Calculations on AuGaS3 (Cc) with GGA-PBEsol yield a volume of 19.7 Å³/atom.
With GGA-PBE, we obtain for Zn5S2Se3 (I-4m2) a volume of 22.2 Å³/atom.
Calculations on La2Co3 (#64) with PET-OMat-S (machine-learned potential) yield a volume of 19.1 Å³/atom. In the lab, La2Co3 (Cmce) shows a volume of 19.59 Å³/atom (diffraction).
Calculations on GeSi3O8 (#81) (+1.6% equibiaxial strain in (001)) with PET-OMat-S (machine-learned potential) yield a volume of 16.0 Å³/atom.
Calculations on BaCeO2F2 (#160) (+0.5% equibiaxial strain in (10-10)) with GGA-PBE yield a volume of 17.0 Å³/atom.
With PBE+D3(BJ), we obtain for CuSe3 (P4/mmm) a volume of 20.9 Å³/atom.
Calculations on Tm5Cr21B4 (#191) with GGA-PBE yield a volume of 13.5 Å³/atom.
With DFT-LDA, we obtain for PdNiGe (#194) a volume of 13.0 Å³/atom.
Calculations on In5GaNAs5 (Cm) with DFT-LDA yield a volume of 24.4 Å³/atom.
With SevenNet-0 (machine-learned potential), we obtain for CaYPS (#123) a volume of 23.0 Å³/atom.
Calculations on Ti2Nb3Mo3 (#25) (+2.4% equibiaxial strain in (010)) with GGA-PBE yield a volume of 17.0 Å³/atom.
Calculations on Si3Sb4 (#176) with GGA-PBEsol yield a volume of 31.4 Å³/atom.
With GGA-PBEsol, we obtain for WSnS4 (#65) a volume of 20.9 Å³/atom.
With GGA-PBEsol, we obtain for Ca2AsI (#166) a volume of 29.9 Å³/atom. Measurements on it find a volume of 31.10 Å³/atom (diffraction).
With GGA-PBE, we obtain for CsAgO (#139) (I4/mmm symmetry prior to optimization) a volume of 28.8 Å³/atom. As measured, it has a volume of 26.96 Å³/atom (diffraction).
Calculations on TiCo2Al (#123) with SevenNet-l3i5 (machine-learned potential) yield a volume of 12.2 Å³/atom.
Calculations on InAlPAs (#160) (+3% equibiaxial strain in (0001)) with PET-OMat-S (machine-learned potential) yield a volume of 26.0 Å³/atom.
Calculations on MgZn4S5 (#82) with r²SCAN yield a volume of 20.2 Å³/atom.
With GGA-PBE, we obtain for cubic perovskite CsCaBr3 (Pm-3m) a volume of 38.5 Å³/atom.
With SevenNet-l3i5 (machine-learned potential), we obtain for HfZr3O8 (#221) a volume of 11.3 Å³/atom.
Calculations on MnGe2 (#140) with GGA-PBEsol yield a volume of 14.2 Å³/atom.
Calculations on TiWAl6 (P4/mmm) with EAM (force field) (remark: doubtful: it relaxed to a cell whose proportions differ from the given one's by over 8%) yield a volume of 16.8 Å³/atom.
With GGA-PBEsol, we obtain for zinc-blende indium arsenide ([111] axis strained uniaxially by +1%) a volume of 28.3 Å³/atom. In experiments on unstrained InAs (F-43m), the volume is 27.79 Å³/atom (diffraction).
With r²SCAN, we obtain for Cd2SeTe (#123) (at a pressure of 1.5 GPa) a volume of 25.1 Å³/atom.
Calculations on ZnO (F-43m) with PW91 yield a volume of 12.3 Å³/atom. In the lab, ZnO (P63mc) shows a volume of 11.90 Å³/atom (293 K, diffraction).
Calculations on Li2AuAl3O6 (#12) with GGA-PBE yield a volume of 10.6 Å³/atom.
Calculations on nickel orthotellurate (Ni3TeO6) (#146) with GGA-PBEsol (remark: not the ground state) yield a volume of 10.2 Å³/atom. Experimentally, it has a volume of 10.37 Å³/atom (292 K, diffraction).
Calculations on lithium aluminum selenide (LiAlSe2) (#33) with DFT-LDA yield a volume of 22.3 Å³/atom.
Calculations on Cs3Cl2Br (Immm) with GGA-PBE yield a volume of 46.2 Å³/atom.
With GFN1-xTB (tight binding), we obtain for Mo2S3Se (#156) (remark: doubtful: it relaxed to a cell whose proportions differ from the given one's by over 8%) a volume of 18.5 Å³/atom.
With MACE-MPA-0+D3(BJ) (machine-learned potential), we obtain for tetragonal strontium titanate (#140) (-1% equibiaxial strain in (001)) a volume of 11.9 Å³/atom. When unstrained SrTiO3 (I4/mcm) is measured, the volume is 11.84 Å³/atom (diffraction).
With PBE+D3(BJ), we obtain for HgZnS2 (#156) a volume of 22.5 Å³/atom.